Relaxed structures from a DFT study of Mg on Ce's site in CeO2 (Fm-3m)

They can include metastable forms and reference structures, such as a clean host or a free molecule. Learned potentials proposed many of the starting structures, and made any amorphous part.

A periodic cell (Ce19MgO40, charge +1, atomic moments summing to 0.9 μB), relaxed in r2SCAN with forces of up to 0.43 eV/Å left:
60
Lattice="-2.7188 5.4377 8.1565 8.1565 5.4377 2.7188 -8.1565 5.4377 -2.7188" pbc="T T T"
O -4.175 6.839 -1.357
Ce -2.657 2.68 -0.02
Ce -5.37 5.337 0.015
Ce 0.007 5.441 0.011
Ce -2.696 8.169 0.033
Mg -0.212 10.534 0.037
O 1.19 1.186 0.662
O -6.801 6.778 1.084
O -1.349 4.09 1.347
O 1.392 4.001 1.367
O -4.061 4.056 1.363
O -4.065 6.763 1.368
O 1.364 6.779 1.354
O -4.094 9.508 1.352
O -1.369 9.488 1.364
O 1.368 9.521 1.394
O -1.337 6.791 1.461
Ce -0.087 2.748 2.721
Ce -2.716 5.458 2.743
Ce 2.731 5.463 2.718
Ce -5.434 8.159 2.673
Ce 0.016 8.185 2.73
Ce -2.684 10.89 2.694
O -1.349 4.096 4.046
O -4.073 6.85 4.045
O 1.335 4.07 4.093
O 1.389 6.777 4.065
O 4.107 6.786 4.067
O 6.836 6.797 4.098
O -9.49 9.518 4.059
O -4.079 9.544 4.068
O 1.381 9.502 4.116
O -6.77 9.554 4.075
O -1.353 9.558 4.062
O -4.122 12.266 4.096
O -1.369 12.276 4.108
O -1.357 6.816 4.338
Ce 0.045 5.371 5.424
Ce -2.792 8.246 5.405
Ce 2.741 8.158 5.438
Ce -5.448 10.906 5.443
Ce 0.001 10.901 5.403
Ce -2.735 13.634 5.489
O 1.346 12.283 6.678
O 1.269 6.85 6.784
O -4.041 6.85 6.75
O -6.763 9.533 6.791
O -1.31 9.451 6.778
O -4.055 9.562 6.784
O 1.419 9.586 6.81
O 4.109 9.556 6.807
O -4.111 12.245 6.847
O -1.376 12.205 6.814
O -1.524 6.637 7.445
Ce -0.02 13.631 8.145
Ce 0.153 8.329 8.155
Ce 2.793 10.937 8.178
O 4.09 9.521 9.54
O 1.409 9.578 9.525
O 1.371 12.262 9.484

A periodic cell (Ce38MgO78, charge -2), relaxed in r2SCAN with forces of up to 0.12 eV/Å left:
117
Lattice="-8.1565 5.4377 8.1565 -8.1565 -8.1565 5.4377 8.1565 5.4377 8.1565" pbc="T T T"
O -1.367 -1.369 1.366
Ce -2.677 0.006 2.677
O -4.081 -4.081 4.074
O -4.077 -1.365 4.077
O -1.354 -1.36 4.079
O 1.355 1.35 4.099
O -4.074 1.366 4.073
O -1.354 1.35 4.099
Ce -5.485 -5.48 5.442
Ce -2.725 -2.721 5.427
Ce -5.43 0.006 5.434
Ce -0.002 -0.001 5.435
Ce -2.721 2.716 5.435
Ce 2.725 2.718 5.435
O -6.766 -6.765 6.838
O -6.802 -4.065 6.795
O -4.082 -4.082 6.803
O -6.794 -1.355 6.798
O -4.077 -1.361 6.796
O -1.362 -1.36 6.795
O -6.799 1.353 6.795
O -4.079 1.36 6.791
O -1.357 1.359 6.812
O 1.36 1.359 6.811
O -6.788 4.062 6.784
O -4.07 4.082 6.801
O -1.355 4.076 6.801
O 1.361 4.075 6.799
O 4.086 4.082 6.8
Ce -8.161 -5.478 8.119
Mg -8.079 5.267 8.086
Ce -5.433 -2.727 8.159
Ce -8.155 0.003 8.152
Ce -2.722 0.003 8.165
Ce 0.001 2.71 8.17
Ce -5.468 2.75 8.155
Ce -2.724 5.438 8.157
O -9.523 -4.082 9.518
O -6.792 -4.082 9.518
O -4.075 -4.079 9.518
O -9.515 -1.366 9.515
O -6.796 -1.364 9.514
O -4.074 -1.352 9.519
O -1.35 -1.363 9.502
O -9.51 1.353 9.505
O -6.799 1.359 9.509
O -4.08 1.362 9.518
O -1.365 1.358 9.527
O 1.367 1.362 9.522
O -6.808 4.09 9.483
O -4.079 4.079 9.514
O -1.358 4.08 9.519
O 1.355 4.081 9.52
O 4.074 4.083 9.51
Ce -8.158 2.759 10.831
Ce -5.48 5.441 10.835
Ce -8.157 -2.729 10.868
Ce -2.679 -2.711 10.915
Ce -10.882 0.003 10.873
Ce -5.433 0.002 10.874
Ce -0.002 -0.039 10.926
Ce -2.723 2.717 10.879
Ce 2.724 2.714 10.878
Ce -0.002 5.449 10.88
O -12.236 -1.362 12.238
O -9.518 -1.361 12.23
O -6.808 -1.361 12.231
O -4.098 -1.365 12.24
O -1.401 -1.32 12.202
O -9.523 1.359 12.227
O -6.791 1.358 12.228
O -4.076 1.357 12.231
O -1.352 1.382 12.245
O 1.356 1.357 12.242
O -6.8 4.076 12.225
O -4.079 4.074 12.235
O -1.36 4.093 12.236
O 1.361 4.084 12.234
O -4.084 6.803 12.228
O -1.365 6.804 12.23
O 1.365 6.801 12.232
Ce -5.434 -2.718 13.593
Ce -8.157 0.008 13.582
Ce -2.678 -0.037 13.6
Ce -5.433 2.716 13.584
Ce 0.001 2.719 13.598
Ce -2.725 5.449 13.59
Ce -0.001 8.194 13.621
O -12.222 -1.367 14.946
O -9.512 -1.356 14.949
O -6.803 -1.356 14.95
O -4.096 -1.365 14.948
O -9.517 1.361 14.945
O -6.798 1.361 14.943
O -6.794 4.079 14.949
O -4.077 6.799 14.947
O -1.394 -1.321 14.99
O -4.078 1.361 14.959
O -1.355 1.381 14.954
O -4.079 4.08 14.953
O -1.361 4.09 14.953
O -1.356 6.804 14.95
O -1.331 9.533 14.962
Ce -10.881 0.004 16.315
Ce -5.432 0.004 16.312
Ce -8.155 2.721 16.314
Ce -2.723 2.713 16.315
Ce -5.432 5.443 16.322
Ce -2.678 8.201 16.311
O -9.514 1.366 17.668
O -6.8 1.367 17.661
O -4.083 1.359 17.678
O -6.799 4.08 17.672
O -4.077 4.087 17.671
O -4.073 6.804 17.675
Ce -5.474 2.725 19.068
O -6.806 4.057 20.4

A periodic cell (Ce38MgO78, charge -2), relaxed in r2SCAN:
117
Lattice="-8.1565 5.4377 8.1565 -8.1565 -8.1565 5.4377 8.1565 5.4377 8.1565" pbc="T T T"
O -1.388 -1.394 1.386
Ce -2.681 -0.005 2.675
O -4.084 -4.086 4.075
O -4.08 -1.368 4.077
O -1.355 -1.361 4.088
O -1.355 1.346 4.099
O -4.077 1.36 4.073
O 1.356 1.351 4.079
Ce -5.475 -5.471 5.439
Ce -2.726 -2.723 5.427
Ce -5.434 0.005 5.433
Ce -0.003 -0.005 5.436
Ce -2.725 2.71 5.435
Ce 2.721 2.717 5.434
O -6.804 -6.814 6.785
O -6.799 -4.084 6.798
O -4.081 -4.081 6.803
O -6.797 -1.361 6.797
O -4.079 -1.362 6.797
O -1.364 -1.363 6.798
O -6.799 1.361 6.794
O -4.082 1.356 6.792
O -1.361 1.355 6.811
O 1.357 1.356 6.804
O -6.807 4.092 6.808
O -4.081 4.078 6.799
O -1.365 4.072 6.799
O 1.347 4.071 6.798
O 4.058 4.082 6.802
Ce -8.166 -5.484 8.119
Mg -7.909 5.434 8.15
Ce -5.435 -2.73 8.161
Ce -8.159 -0.001 8.153
Ce -2.725 -0.001 8.165
Ce -5.475 2.748 8.154
Ce -0.006 2.709 8.168
Ce -2.726 5.435 8.157
Ce 2.717 5.435 8.155
O -9.525 -4.091 9.515
O -6.795 -4.084 9.518
O -4.075 -4.084 9.519
O -9.519 -1.375 9.514
O -6.798 -1.369 9.514
O -4.08 -1.355 9.517
O -1.354 -1.363 9.505
O -9.511 1.339 9.505
O -6.802 1.354 9.509
O -4.085 1.362 9.518
O -1.37 1.357 9.526
O 1.362 1.358 9.519
O -6.798 4.082 9.505
O -4.079 4.079 9.513
O -1.362 4.078 9.518
O 1.348 4.077 9.52
O 4.062 4.08 9.509
Ce -8.167 2.753 10.83
Ce -5.476 5.434 10.843
Ce -8.16 -2.734 10.867
Ce -2.681 -2.719 10.918
Ce -10.881 0.001 10.87
Ce -5.435 -0.001 10.875
Ce -0.01 -0.041 10.92
Ce -2.726 2.713 10.879
Ce 2.722 2.714 10.876
Ce -0.005 5.447 10.882
O -12.233 -1.366 12.237
O -9.518 -1.365 12.23
O -6.808 -1.364 12.23
O -4.093 -1.366 12.239
O -1.385 -1.334 12.211
O -9.526 1.356 12.225
O -6.794 1.356 12.23
O -4.077 1.353 12.231
O -1.355 1.373 12.244
O 1.354 1.36 12.241
O -6.802 4.074 12.233
O -4.082 4.07 12.233
O -1.362 4.088 12.236
O 1.358 4.083 12.234
O -4.086 6.797 12.23
O -1.368 6.804 12.234
O 1.362 6.797 12.232
Ce -8.161 0.004 13.581
Ce -2.681 -0.046 13.597
Ce -5.434 2.711 13.586
Ce -0.001 2.715 13.597
Ce -2.726 5.444 13.592
Ce -0.009 8.197 13.63
O -12.237 -1.364 14.949
O -4.099 -1.369 14.948
O -9.518 1.359 14.939
O -6.8 1.357 14.946
O -4.079 6.797 14.946
O -1.396 9.477 14.913
O -9.521 -1.358 14.951
O -6.809 -1.358 14.951
O -1.396 -1.327 14.994
O -4.078 1.354 14.959
O -1.354 1.371 14.952
O -6.796 4.076 14.952
O -4.08 4.076 14.953
O -1.363 4.076 14.952
O -1.355 6.781 14.955
Ce -10.882 0.001 16.315
Ce -5.435 -0.001 16.314
Ce -8.157 2.719 16.314
Ce -2.726 2.707 16.313
Ce -5.435 5.439 16.32
Ce -2.682 8.196 16.31
O -9.511 1.367 17.652
O -6.8 1.362 17.67
O -4.084 1.354 17.677
O -6.801 4.076 17.674
O -4.081 4.081 17.672
O -4.079 6.797 17.676
Ce -5.475 2.717 19.062
O -6.796 4.071 20.398

A periodic cell (Ce19MgO40), relaxed in r2SCAN with forces of up to 0.27 eV/Å left:
60
Lattice="-2.7188 5.4377 8.1565 8.1565 5.4377 2.7188 -8.1565 5.4377 -2.7188" pbc="T T T"
O -4.11 6.833 -1.345
Ce -2.686 2.674 -0.01
Ce -5.397 5.357 -0.032
Ce 0.017 5.441 0.012
Ce -2.681 8.19 0.025
Mg -0.188 10.653 0
O 1.252 1.225 0.668
O -6.797 6.788 1.072
O -4.074 4.067 1.346
O -1.361 4.104 1.344
O 1.383 4.027 1.381
O 4.112 4.127 1.378
O -4.072 6.773 1.363
O 1.345 6.766 1.355
O -4.086 9.507 1.366
O -1.344 9.524 1.35
O 1.398 9.46 1.421
O -1.351 6.806 1.456
Ce -0.083 2.739 2.689
Ce -2.726 5.459 2.744
Ce 2.712 5.456 2.727
Ce -5.43 8.157 2.682
Ce 0.015 8.193 2.726
Ce -2.682 10.89 2.694
O -1.355 4.091 4.04
O 1.336 4.071 4.107
O -4.073 6.834 4.056
O 1.359 6.787 4.069
O 4.072 6.786 4.069
O 6.769 6.829 4.124
O -9.484 9.475 4.05
O -6.764 9.543 4.089
O -4.07 9.526 4.089
O -1.359 9.54 4.069
O 1.374 9.516 4.116
O -4.085 12.255 4.093
O -1.353 12.262 4.114
O -1.363 6.804 4.336
Ce 2.733 8.155 5.434
Ce -5.429 10.906 5.439
Ce 0.001 10.891 5.408
Ce 0.023 5.372 5.476
Ce -2.78 8.195 5.467
Ce -2.72 13.633 5.483
O 1.354 12.271 6.684
O -4.11 6.84 6.759
O 1.335 6.835 6.781
O -6.757 9.533 6.785
O -1.318 9.492 6.774
O 4.1 9.545 6.796
O -4.057 9.552 6.799
O 1.406 9.565 6.809
O -4.083 12.245 6.846
O -1.366 12.204 6.815
O -1.444 6.707 7.329
Ce -0.029 13.619 8.147
Ce 0.11 8.267 8.154
Ce 2.77 10.918 8.182
O 4.097 9.532 9.525
O 1.334 12.255 9.488

A periodic cell (Ce38MgO78, charge +4, atomic moments summing to 1.8 μB), relaxed in r2SCAN:
117
Lattice="-8.1565 5.4377 8.1565 -8.1565 -8.1565 5.4377 8.1565 5.4377 8.1565" pbc="T T T"
O -1.228 -1.229 1.284
Ce -2.764 -0.042 2.816
O -1.372 1.404 3.949
O -4.082 -4.067 4.072
O -4.077 -1.355 4.079
O -1.364 -1.354 4.074
O -4.09 1.345 4.091
O 1.385 1.406 4.062
Ce -5.415 -5.346 5.384
Ce -5.46 -0.012 5.438
Ce 0.006 0.022 5.424
Ce -2.704 -2.713 5.458
Ce -2.732 2.739 5.452
Ce 2.734 2.738 5.467
O -8.367 -6.994 6.595
O -1.351 1.375 6.726
O -7.07 -6.753 6.817
O -6.777 -4.09 6.821
O -4.069 -4.066 6.773
O -6.798 -1.375 6.8
O -4.069 -1.349 6.798
O -1.344 -1.343 6.804
O -6.789 1.333 6.796
O -4.075 1.366 6.799
O 1.359 1.374 6.779
O -4.097 4.086 6.789
O -1.384 4.108 6.826
O 1.363 4.107 6.826
O 4.068 4.1 6.803
O -6.833 4.04 6.895
Ce -2.701 0 8.146
Ce -5.413 2.651 8.126
Ce 0.001 2.747 8.139
Ce -5.412 -2.68 8.162
Ce -8.15 -0.011 8.165
Ce -8.134 -5.245 8.335
O -7.088 4.179 9.202
O -4.062 -4.085 9.513
O -4.071 -1.366 9.512
O -9.522 -1.31 9.524
O -6.792 -1.308 9.528
O -9.515 1.414 9.519
O -6.774 1.411 9.545
O -4.057 1.35 9.505
O -1.351 1.377 9.482
O 1.364 1.381 9.501
O -4.191 4.082 9.537
O -1.4 4.1 9.515
O 1.386 4.101 9.515
O 4.161 4.085 9.53
O -9.515 -4.004 9.578
O -6.785 -4 9.577
O -1.355 -1.355 9.551
Ce -2.702 -2.754 10.842
Ce 0.003 0.033 10.832
Ce 2.72 2.731 10.848
Ce -8.157 -2.648 10.941
Ce -10.885 0.015 10.858
Ce -5.427 0.008 10.87
Ce -8.181 2.667 10.89
Ce -2.713 2.735 10.85
Ce 0.007 5.436 10.875
Ce -5.361 5.439 10.961
O -6.787 4.098 12.104
O -12.326 -1.331 12.232
O -3.994 -1.327 12.227
O -9.514 1.368 12.229
O -4.084 1.386 12.227
O -1.374 1.364 12.213
O 1.375 1.362 12.227
O -4.077 4.093 12.24
O -1.351 4.068 12.235
O 1.355 4.069 12.235
O -4.069 6.777 12.233
O -1.364 6.79 12.234
O 1.352 6.795 12.222
O 1.191 -1.376 12.256
O -9.549 -1.34 12.256
O -6.766 -1.339 12.258
O -6.809 1.374 12.265
O -1.232 -1.405 12.357
Ce -2.759 0.101 13.534
Ce -10.913 -2.708 13.593
Ce -5.392 -2.707 13.596
Ce -8.15 0.012 13.617
Ce -5.455 2.728 13.605
Ce 0.006 2.72 13.592
Ce -2.7 5.418 13.602
Ce -0.034 8.106 13.572
O -9.507 1.371 14.94
O -4.096 1.379 14.926
O -6.802 4.097 14.894
O -4.063 6.818 14.945
O -1.405 9.433 14.854
O -9.546 -1.353 14.955
O -12.388 -1.336 14.962
O -6.712 -1.346 14.956
O -3.828 -1.34 14.969
O -1.376 1.227 14.983
O -6.797 1.368 15.006
O -1.352 4.012 14.958
O -4.081 4.089 14.962
O -1.354 6.74 14.961
Ce -10.877 0.01 16.305
Ce -5.42 0.011 16.333
Ce -8.154 2.728 16.315
Ce -2.741 2.741 16.321
Ce -5.436 5.453 16.302
Ce -2.705 8.144 16.266
O -9.509 1.356 17.622
O -4.082 1.364 17.668
O -6.783 4.092 17.663
O -4.083 4.072 17.68
O -4.076 6.8 17.655
O -6.784 1.361 17.758
Ce -5.452 2.73 19.026
Mg -8.302 2.468 21.372

A periodic cell (Ce38MgO78, charge +1, atomic moments summing to 0.9 μB), relaxed in r2SCAN:
117
Lattice="-8.1565 5.4377 8.1565 -8.1565 -8.1565 5.4377 8.1565 5.4377 8.1565" pbc="T T T"
O -1.398 -1.274 1.352
Ce -2.757 -0.097 2.773
O -1.375 1.398 3.946
O -4.086 -4.083 4.071
O -4.074 -1.381 4.086
O -1.356 -1.346 4.102
O -4.095 1.329 4.091
O 1.375 1.395 4.056
Ce -5.403 -5.411 5.353
Ce 0.005 0.011 5.44
Ce -2.701 -2.728 5.458
Ce -5.45 -0.005 5.452
Ce -2.745 2.719 5.452
Ce 2.743 2.713 5.461
O -8.389 -7.056 6.543
O -1.358 1.366 6.744
O -7.094 -6.787 6.811
O -6.779 -4.114 6.837
O -4.058 -4.077 6.783
O -6.797 -1.39 6.803
O -4.073 -1.357 6.805
O -1.353 -1.351 6.817
O -6.799 1.327 6.795
O -4.078 1.369 6.798
O 1.359 1.362 6.792
O -6.805 4.032 6.76
O -4.08 4.091 6.804
O -1.368 4.088 6.829
O 1.371 4.089 6.828
O 4.08 4.091 6.814
Ce -5.41 -2.707 8.164
Ce -8.157 -0.004 8.157
Ce -2.718 0.003 8.167
Ce -5.466 2.742 8.155
Ce 0.001 2.72 8.162
Ce -2.728 5.439 8.158
Ce 2.734 5.435 8.158
Ce -8.144 -5.275 8.326
O -4.077 -4.098 9.521
O -4.073 -1.362 9.512
O -9.521 -1.327 9.522
O -6.793 -1.336 9.522
O 1.36 1.349 9.527
O -9.507 1.406 9.507
O -6.807 1.377 9.508
O -4.078 1.361 9.515
O -1.358 1.35 9.504
O -6.768 4.102 9.518
O -4.051 4.08 9.533
O -1.352 4.078 9.525
O 1.349 4.078 9.524
O 4.043 4.069 9.536
O -9.518 -4.018 9.577
O -6.791 -4.025 9.578
O -1.353 -1.37 9.562
Ce -8.15 2.771 10.83
Ce -8.156 -2.669 10.934
Ce -2.692 -2.726 10.904
Ce 0.008 -0.061 10.925
Ce -10.864 0.017 10.861
Ce -5.449 0.015 10.858
Ce -2.698 2.714 10.855
Ce 2.698 2.711 10.861
Ce -5.405 5.351 10.912
Ce 0.003 5.431 10.885
O -12.205 -1.342 12.237
O -9.508 -1.342 12.247
O -4.111 -1.344 12.226
O -9.516 1.376 12.229
O -6.794 1.382 12.228
O -4.069 1.359 12.224
O -1.354 1.358 12.235
O -6.796 4.1 12.246
O -4.082 4.059 12.235
O -1.352 4.066 12.246
O 1.352 4.064 12.245
O -4.066 6.765 12.244
O -1.363 6.783 12.226
O 1.362 6.785 12.226
O -1.398 -1.382 12.324
O -6.805 -1.343 12.25
O 1.358 1.356 12.253
Ce -2.755 0.037 13.498
Ce -8.152 0.025 13.591
Ce -5.454 2.713 13.609
Ce 0.006 2.7 13.608
Ce -2.709 5.426 13.603
Ce 0 8.138 13.577
O -9.51 1.359 14.948
O -4.099 1.365 14.936
O -1.367 9.448 14.908
O -12.402 -1.361 14.958
O -9.549 -1.358 14.956
O -6.724 -1.358 14.956
O -3.834 -1.369 14.952
O -1.376 1.207 14.992
O -6.8 1.358 14.952
O -1.36 3.999 14.96
O -6.801 4.085 14.953
O -4.08 4.079 14.963
O -1.36 6.742 14.954
O -4.075 6.806 14.954
Mg -0.022 10.507 16.009
Ce -10.89 -0.004 16.322
Ce -5.418 -0.001 16.322
Ce -8.155 2.712 16.326
Ce -2.747 2.721 16.323
Ce -5.438 5.437 16.326
Ce -2.698 8.174 16.311
O -6.787 1.347 17.649
O -9.522 1.351 17.65
O -4.074 1.337 17.669
O -6.804 4.067 17.685
O -4.08 4.07 17.67
O -4.077 6.794 17.673
Ce -5.469 2.718 19.061
O -6.756 4.08 20.407

A periodic cell (Ce19MgO40, charge +4, net moment 2 μB), relaxed in HSE06:
60
Lattice="-2.7188 5.4377 8.1565 8.1565 5.4377 2.7188 -8.1565 5.4377 -2.7188" pbc="T T T"
O -4.085 4.12 -1.335
O -4.198 6.874 -1.324
Ce -2.695 2.731 -0.017
Ce 0.015 5.432 0.016
Mg -0.422 10.412 0.02
Ce -5.313 5.374 0.086
Ce -2.737 8.114 0.053
O 1.291 1.158 0.601
O -6.804 6.813 1.092
O 1.257 9.591 1.126
O 1.402 6.796 1.337
O -4.143 9.51 1.348
O 1.402 3.998 1.361
O -4.066 4.08 1.379
O -1.355 4.055 1.424
O -4.062 6.755 1.435
O -1.484 9.389 1.409
O -1.315 6.733 1.474
Ce 2.744 5.484 2.716
Ce -0.031 8.138 2.716
Ce -5.442 8.168 2.698
Ce -2.752 10.838 2.678
Ce -0.074 2.84 2.794
Ce -2.701 5.444 2.805
O 6.941 6.705 3.844
O -1.4 12.269 3.947
O 1.374 9.505 3.979
O 1.335 4.107 4.087
O 1.409 6.783 4.062
O 4.139 6.807 4.077
O -6.782 9.568 4.071
O -4.071 9.555 4.061
O -1.372 9.566 4.063
O -4.166 12.267 4.122
O -1.321 4.096 4.195
O -4.062 6.857 4.18
O -1.319 6.846 4.314
O -9.58 9.578 4.314
Ce -0.01 10.934 5.33
Ce 0.133 5.421 5.39
Ce 2.753 8.166 5.416
Ce -2.765 8.315 5.375
Ce -5.479 10.914 5.459
Ce -2.805 13.566 5.478
O 1.342 12.305 6.645
O -1.38 12.21 6.724
O 1.235 6.895 6.781
O -1.289 9.439 6.764
O -4.069 9.514 6.786
O 4.141 9.549 6.796
O 1.468 9.641 6.763
O -4.125 12.171 6.87
O -3.935 6.74 6.997
O -1.441 6.61 7.545
Ce 0.27 8.49 8.134
Ce 0.035 13.573 8.12
Ce 2.837 10.926 8.185
O 4.003 9.396 9.477
O 1.411 9.639 9.517
O 1.451 12.298 9.451

A periodic cell (Ce19MgO40, charge +3, net moment 1 μB), relaxed in HSE06:
60
Lattice="-2.7188 5.4377 8.1565 8.1565 5.4377 2.7188 -8.1565 5.4377 -2.7188" pbc="T T T"
O -4.071 4.103 -1.338
O -4.151 6.836 -1.323
Ce -2.723 2.74 -0.005
Ce -5.324 5.386 0.049
Ce 0.015 5.435 0.015
Ce -2.71 8.153 0.044
Mg -0.301 10.544 0.027
O 1.273 1.256 0.615
O -6.794 6.81 1.071
O 1.322 9.524 1.164
O 1.382 6.775 1.336
O -4.119 9.517 1.349
O 1.381 4.024 1.375
O -4.08 4.097 1.377
O -1.368 4.081 1.426
O -4.063 6.77 1.438
O -1.431 9.447 1.39
O -1.33 6.769 1.475
Ce 2.733 5.47 2.712
Ce -0.025 8.149 2.708
Ce -5.432 8.159 2.701
Ce -2.734 10.849 2.677
Ce -0.073 2.826 2.769
Ce -2.712 5.457 2.805
O 6.864 6.763 3.876
O 1.373 9.505 3.985
O -1.383 12.266 3.961
O 1.336 4.096 4.098
O 1.387 6.778 4.062
O 4.109 6.812 4.082
O -6.759 9.545 4.072
O -4.056 9.537 4.063
O -1.367 9.554 4.064
O -4.133 12.256 4.124
O -1.326 4.093 4.18
O -4.073 6.839 4.188
O -1.333 6.836 4.325
O -9.518 9.518 4.263
Ce -0.006 10.908 5.349
Ce 0.117 5.409 5.417
Ce 2.742 8.157 5.424
Ce -2.762 8.292 5.4
Ce -5.457 10.907 5.452
Ce -2.786 13.577 5.482
O 1.35 12.267 6.64
O -1.374 12.2 6.735
O 1.288 6.848 6.775
O -4.069 9.539 6.787
O -1.315 9.47 6.762
O 4.122 9.539 6.8
O 1.431 9.583 6.769
O -4.103 12.213 6.866
O -4.018 6.797 6.977
O -1.443 6.693 7.466
Ce 0.176 8.364 8.141
Ce 0.034 13.552 8.123
Ce 2.785 10.878 8.183
O 4.044 9.456 9.494
O 1.393 9.582 9.511
O 1.404 12.262 9.46

A periodic cell (Ce19MgO40, charge +2), relaxed in HSE06 with forces of up to 0.16 eV/Å left:
60
Lattice="-2.7188 5.4377 8.1565 8.1565 5.4377 2.7188 -8.1565 5.4377 -2.7188" pbc="T T T"
O -4.032 4.093 -1.309
O -4.262 6.823 -1.33
Ce 0.018 5.449 0.015
Ce -2.688 2.778 0.093
Ce -5.361 5.328 0.071
Ce -2.673 8.196 0.06
Mg 0.08 10.196 0.059
O -6.8 6.779 1.037
O -4.076 9.527 1.347
O 1.39 3.975 1.398
O -4.052 4.071 1.391
O -1.348 4.178 1.357
O 1.477 6.749 1.37
O -4.035 6.791 1.433
O -1.281 6.829 1.449
O -1.353 9.507 1.36
O 1.417 9.469 1.44
Ce 2.753 5.454 2.734
Ce -5.408 8.172 2.698
Ce 0.045 8.166 2.745
Ce -2.68 10.933 2.667
Ce -0.111 2.782 2.761
Ce -2.698 5.508 2.775
O 4.052 6.809 4.049
O -4.058 9.583 4.032
O -1.337 9.594 4.039
O -1.343 4.117 4.067
O 1.349 4.071 4.135
O 1.382 6.762 4.081
O -4.083 6.867 4.138
O -9.414 9.425 4.087
O -6.728 9.538 4.113
O -4.165 12.28 4.101
O 1.386 9.496 4.158
O -1.36 12.287 4.178
O -1.338 6.843 4.253
O 6.671 6.992 4.265
Ce -2.743 8.366 5.302
Ce 0.074 5.351 5.411
Ce -0.002 10.911 5.415
Ce 2.714 8.142 5.458
Ce -5.471 10.909 5.474
Ce -2.731 13.6 5.489
O 1.345 12.264 6.642
O 1.172 6.834 6.794
O -1.303 9.424 6.758
O -4.068 9.571 6.76
O 4.117 9.566 6.812
O -3.732 6.87 6.92
O 1.429 9.562 6.854
O -4.14 12.244 6.856
O -1.385 12.168 6.855
O -2.345 6.544 6.98
Ce 0.125 8.321 8.188
Ce 2.801 10.838 8.153
Ce 0.061 13.589 8.155
O -1.778 6.69 8.264
O 4.125 9.493 9.515
O 1.414 9.561 9.532
O 1.606 12.266 9.461

A periodic cell (Ce19MgO40, charge +1, net moment 1 μB), relaxed in HSE06 with forces of up to 0.21 eV/Å left:
60
Lattice="-2.7188 5.4377 8.1565 8.1565 5.4377 2.7188 -8.1565 5.4377 -2.7188" pbc="T T T"
O -4.041 4.086 -1.345
O -4.244 6.824 -1.344
Ce -2.65 2.674 -0.013
Ce 0.001 5.446 0.022
Ce -5.365 5.306 0.07
Ce -2.72 8.158 0.05
Mg -0.111 10.279 0.069
O -6.805 6.773 1.065
O 1.392 3.961 1.379
O -4.071 4.054 1.384
O -1.356 4.1 1.351
O 4.13 4.136 1.385
O -4.066 6.761 1.384
O 1.363 6.76 1.379
O -1.4 9.443 1.394
O -4.106 9.5 1.363
O 1.37 9.509 1.435
O -1.345 6.78 1.465
Ce 2.736 5.461 2.732
Ce -5.435 8.165 2.685
Ce -2.68 10.9 2.693
Ce -0.123 2.761 2.758
Ce -2.714 5.456 2.752
Ce 0.009 8.157 2.763
O -4.071 6.844 4.039
O -1.349 4.098 4.069
O 1.326 4.072 4.122
O 1.397 6.763 4.081
O 4.111 6.779 4.068
O -9.487 9.494 4.083
O -4.087 9.538 4.078
O -6.781 9.556 4.096
O -1.363 9.562 4.065
O -4.11 12.263 4.102
O -1.371 12.267 4.15
O 6.821 6.843 4.178
O 1.369 9.484 4.154
O -1.343 6.823 4.29
Ce 0.053 5.359 5.427
Ce -2.817 8.259 5.384
Ce -5.464 10.911 5.449
Ce -0.018 10.9 5.423
Ce 2.745 8.148 5.465
Ce -2.745 13.624 5.499
O -4.118 6.921 6.699
O 1.34 12.291 6.665
O 1.32 6.847 6.793
O -1.313 9.521 6.781
O -4.051 9.579 6.789
O 1.418 9.584 6.843
O 4.114 9.556 6.825
O -1.396 12.227 6.846
O -4.15 12.244 6.855
O -1.368 6.821 7.121
Ce 0.172 8.358 8.161
Ce 2.805 10.937 8.196
Ce -0.017 13.615 8.154
O -1.651 6.545 8.366
O 4.08 9.492 9.538
O 1.354 12.25 9.49

A periodic cell (Ce19MgO40), relaxed in HSE06 with forces of up to 0.21 eV/Å left:
60
Lattice="-2.7188 5.4377 8.1565 8.1565 5.4377 2.7188 -8.1565 5.4377 -2.7188" pbc="T T T"
O -4.037 4.066 -1.341
O -4.217 6.807 -1.323
Ce -2.657 2.662 -0.001
Ce 0.001 5.445 0.026
Ce -2.714 8.182 0.041
Mg -0.055 10.406 0.043
Ce -5.361 5.311 0.054
O -6.801 6.778 1.045
O 1.377 3.963 1.401
O -4.07 4.051 1.38
O -1.363 4.12 1.368
O 4.11 4.11 1.379
O -4.069 6.77 1.399
O -1.354 6.806 1.429
O 1.348 6.753 1.39
O -4.098 9.502 1.372
O -1.373 9.489 1.384
O 1.379 9.5 1.44
Ce 2.719 5.439 2.735
Ce -5.427 8.166 2.7
Ce -2.674 10.893 2.711
Ce -0.123 2.774 2.764
Ce -2.722 5.476 2.759
Ce -0.001 8.171 2.756
O -1.361 4.101 4.083
O 1.332 4.07 4.138
O -4.078 6.828 4.069
O 1.379 6.776 4.096
O 4.09 6.772 4.068
O -9.49 9.492 4.091
O -6.784 9.539 4.11
O -4.089 9.525 4.092
O -1.357 9.552 4.087
O -4.071 12.25 4.097
O -1.355 6.819 4.205
O 6.776 6.865 4.216
O 1.376 9.495 4.151
O -1.354 12.267 4.176
Ce -2.792 8.205 5.445
Ce -0.014 10.891 5.429
Ce 0.032 5.39 5.471
Ce 2.744 8.141 5.467
Ce -5.447 10.893 5.452
Ce -2.741 13.627 5.506
O -4.148 6.89 6.736
O 1.344 12.27 6.673
O 1.387 6.818 6.814
O 4.096 9.545 6.824
O -4.051 9.561 6.808
O -1.331 9.563 6.802
O 1.394 9.555 6.829
O -4.14 12.242 6.842
O -1.339 6.845 6.868
O -1.392 12.242 6.86
Ce 0.103 8.269 8.13
Ce 2.777 10.91 8.204
Ce -0.026 13.615 8.163
O -1.577 6.625 8.271
O 4.087 9.506 9.544
O 1.326 12.232 9.492
